Computed values

PBEsol gives orthorhombic TiTaAl₂ in Pmmm a VRH Poisson's ratio of 0.284, a speed of sound (longitudinal, polycrystalline) of 5.719 km s⁻¹, a transverse wave speed cT in a polycrystalline solid of 3.139 km s⁻¹ and a Debye temperature (elastic) of 413.1 K.

LDA gives zinc-blende GaP a VRH Poisson's ratio of 0.242, a calculated Vickers hardness (empirical relation) of 8.428 GPa, a speed of sound (longitudinal, polycrystalline) of 6.210 km s⁻¹, a transverse wave speed cT in a polycrystalline solid of 3.622 km s⁻¹ and a Debye temperature (elastic) of 443.2 K. In experiments on it, the Poisson's ratio is 0.244 (isotropic average of measured elastic constants), the Knoop hardness is 8.34 GPa, the longitudinal speed of sound is 6.32 km/s (298 K), the transverse speed of sound is 3.75 km/s and the Debye temperature is 445 K (cubic, 300 K).

r2SCAN gives cubic KLaSn₂O₆ in Fm-3m a VRH Poisson's ratio of 0.258, a speed of sound (longitudinal, polycrystalline) of 6.934 km s⁻¹, a transverse wave speed cT in a polycrystalline solid of 3.963 km s⁻¹ and a Debye temperature (elastic) of 553.4 K.

LAK predicts that cubic GeZrO₃ in Pm-3m has a VRH Poisson's ratio of 0.308, a speed of sound (longitudinal, polycrystalline) of 7.286 km s⁻¹, a transverse wave speed cT in a polycrystalline solid of 3.835 km s⁻¹ and a Debye temperature (elastic) of 526.0 K.

LDA gives zinc-blende TiC in F-43m a VRH Poisson's ratio of 0.415, a speed of sound (longitudinal, polycrystalline) of 7.545 km s⁻¹, a transverse wave speed cT in a polycrystalline solid of 2.879 km s⁻¹ and a Debye temperature (elastic) of 417.9 K. Experimentally, TiC (Fm-3m) has a longitudinal speed of sound of 10.12 km/s (ceramic, ultrasonic pulse-echo), a transverse speed of sound of 6.1 km/s (ceramic, 96% dense, pulse-echo ultrasonic) and a Debye temperature of 940 K (from elastic constants). Experimentally, TiC (phase not stated) has a Poisson's ratio of 0.19 (near-stoichiometric).

LDA gives cubic RbHgBr₃ in Pm-3m a VRH Poisson's ratio of 0.351, a speed of sound (longitudinal, polycrystalline) of 2.994 km s⁻¹, a transverse wave speed cT in a polycrystalline solid of 1.435 km s⁻¹ and a Debye temperature (elastic) of 150.8 K.

ADP (force field) predicts that fcc Ni (relaxed from Fmmm) has a VRH Poisson's ratio of 0.296, a speed of sound (longitudinal, polycrystalline) of 5.745 km s⁻¹, a transverse wave speed cT in a polycrystalline solid of 3.090 km s⁻¹ and a Debye temperature (elastic) of 463.2 K. As measured, it has a Poisson's ratio of 0.3 (fcc), a longitudinal speed of sound of 5.6 km/s (isotropic), a transverse speed of sound of 3 km/s (isotropic) and a Debye temperature of 456 K (calorimetric, specific-heat curve fitting).

PBE gives NbFeSb half-Heusler a VRH Poisson's ratio of 0.292, a speed of sound (longitudinal, polycrystalline) of 5.646 km s⁻¹, a transverse wave speed cT in a polycrystalline solid of 3.059 km s⁻¹ and a Debye temperature (elastic) of 390.6 K. As measured, it has a Debye temperature of 375 K (polycrystal, calorimetric, C/T vs T² fit below 11 K).

PBE predicts that cubic BaZrO₃ (in the SrZrO₃ lattice) has a VRH Poisson's ratio of 0.255, a speed of sound (longitudinal, polycrystalline) of 7.150 km s⁻¹, a transverse wave speed cT in a polycrystalline solid of 4.102 km s⁻¹ and a Debye temperature (elastic) of 554.0 K. Experimentally, unstrained BaZrO3 (Pm-3m) has a Poisson's ratio of 0.237 (polycrystal, 96% dense, 298 K) and a Debye temperature of 544 K (from elastic constants, ultrasonic pulse echo).

TPSS gives cubic AlN in F-43m a VRH Poisson's ratio of 0.249, a calculated Vickers hardness (empirical relation) of 18.30 GPa, a speed of sound (longitudinal, polycrystalline) of 10.60 km s⁻¹, a transverse wave speed cT in a polycrystalline solid of 6.131 km s⁻¹ and a Debye temperature (elastic) of 923.7 K. Measurements on AlN (P63mc) find a Poisson's ratio of 0.25 (ceramic, hot-pressed), a transverse speed of sound of 6360 m/s, or 6.36 km/s and a Debye temperature of 1150 K (298 K). Measurements on AlN (hexagonal, P63mc) find a Knoop hardness of 1230 kgf/mm², or 12.06 GPa (load 1 kgf). Measurements on AlN (wurtzite, P63mc) find a longitudinal speed of sound of 10.127 km/s.

r2SCAN gives sulvanite Cu3NbS4 in P-43m a VRH Poisson's ratio of 0.243, a speed of sound (longitudinal, polycrystalline) of 4.307 km s⁻¹, a transverse wave speed cT in a polycrystalline solid of 2.508 km s⁻¹ and a Debye temperature (elastic) of 302.1 K.

PW91 gives rock-salt PbSe in Fm-3m a VRH Poisson's ratio of 0.259, a speed of sound (longitudinal, polycrystalline) of 3.260 km s⁻¹, a transverse wave speed cT in a polycrystalline solid of 1.859 km s⁻¹ and a Debye temperature (elastic) of 196.9 K. Measurements on PbSe (Fm-3m) find a Poisson's ratio of 0.27 (polycrystal, PECS sintered), a longitudinal speed of sound of 3200 m/s (300 K, ultrasonic pulse-echo), a transverse speed of sound of 1750 m/s (300 K, ultrasonic pulse-echo) and a Debye temperature of 141 K (rock-salt).